First-principles data

| compound | space group | system | functional | remark | result | experimental value |
|---|---|---|---|---|---|---|
| orthorhombic molybdenum trioxide | - | - | rev-vdW-DF2 | - | computed lowest direct band-gap energy E$_{dir}$ 2.628 eV | MoO3 (orthorhombic alpha-MoO3, Pnma): smallest direct gap 3.2 eV (nanostructure, diffuse reflectance spectroscopy) |
| Pb4TaNbO9 | P3c1 | - | DD-r²SCANH | - | computed lowest direct band-gap energy E$_{dir}$ 3.758 eV | - |
| ordered Sr$_{0.25}$Ca$_{0.75}$Po | No. 221 | biaxial ε$_∥$ = +1.5%, (110) plane | HSEsol | - | computed lowest direct band-gap energy E$_{dir}$ 2.055 eV; median optical transition energy 4.997 eV | - |
| C$_{12}$H$_{16}$NiO$_2$S$_8$ | No. 2 | under 4 GPa | GW (G0W0 from PBEsol) | - | computed lowest direct band-gap energy E$_{dir}$ 1.352 eV | - |
| Na$_2$BeSnP$_2$ | No. 156 | using the Na$_2$BeGeP$_2$ cell parameters | DFT-r2SCAN | - | computed lowest direct band-gap energy E$_{dir}$ 2.072 eV | - |
| C$_{28}$H$_{22}$O$_2$S$_4$ | No. 14 | - | RS-DDH | - | computed lowest direct band-gap energy E$_{dir}$ 2.198 eV | - |
| Ag$_2$TiBr$_6$ | No. 148 | - | DFT-HSE06 | - | computed lowest direct band-gap energy E$_{dir}$ 2.091 eV | - |
| ordered Cd$_{0.4}$Zn$_{0.6}$S$_{0.2}$Te$_{0.8}$ | No. 160 | +2.25% shear deformation between [1$\bar{1}$00] and [11$\bar{2}$0] | DFT-PBEsol | doubtful: the gap is so narrow that the bands may be crossed or inverted | computed lowest direct band-gap energy E$_{dir}$ 0.085 eV | - |
| Zn$_3$WN$_4$ | No. 121 | - | HSE12s | - | computed lowest direct band-gap energy E$_{dir}$ 3.671 eV | - |
| MgCl2 | - | sheet, -0.5% biaxial strain in its plane | DFT-PBEsol | - | computed lowest direct band-gap energy E$_{dir}$ 6.065 eV | - |
| MgGa$_2$Te$_4$ | No. 97 | under 4 GPa | DFT-HSE06 | doubtful | computed lowest direct band-gap energy E$_{dir}$ 0.203 eV | - |
| Ca$_2$GeSe$_4$ | No. 65 | using the Ca$_2$SnSe$_4$ cell parameters | HSEsol | - | computed lowest direct band-gap energy E$_{dir}$ 0.467 eV; median optical transition energy 5.052 eV | - |